Calculated properties

Experimentally, SiP (Cmc21) has a band gap of 1.71 eV. With r2SCAN50, we obtain for SiP in P-3m1 a calculated band-gap energy of 3.06 eV.